Simulation summary

compound	symmetry	system	method	remark	result	experiment
Sn2HfGeAs4	Cm	-	DFT (r2SCAN)	-	E_f -0.06 eV per atom	-
Ti6Cd2Cu	Fmmm	-	DFT (PBEsol)	without LO-TO splitting	ω_max(Γ) 281 1/cm	-
WMoRhAg	Pmmm	-	DFT-LDA	-	density of states within about 0.2 eV of the Fermi energy 0.903 states/eV per atom; Fermi velocity averaged over the Fermi surface 3.589 10⁵ m/s	-
BaIr2Ni	R3m	-	DFT (r2SCAN)	-	theoretical E_gap 0.00 eV	-
fergusonite yttrium niobate	-	-	DFT-LDA	-	atomic volume 11.6 Å^3/atom	volume 12.22 Å³/atom (diffraction)
ZnIn2Te2Se2	C2	-	SevenNet-0 (machine-learned potential)	-	lowest optical-branch frequency at the BZ center (negative for an imaginary mode) 50.26 1/cm	-
Co4Si	I4/m	uniaxial ε_[001] = -1.5%, ε_⊥ = 0	BEEF-vdW	-	density of states within about 0.2 eV of the Fermi energy 1.292 states/eV per atom; spin polarisation of the electronic states near the Fermi level -60.50 %; largest atomic spin magnetic moment 1.218 μ_B	-
Ca2BiSbO6	C2/m	-	DFT (PBEsol)	-	θ_D from the mean sound velocity 405.1 K	-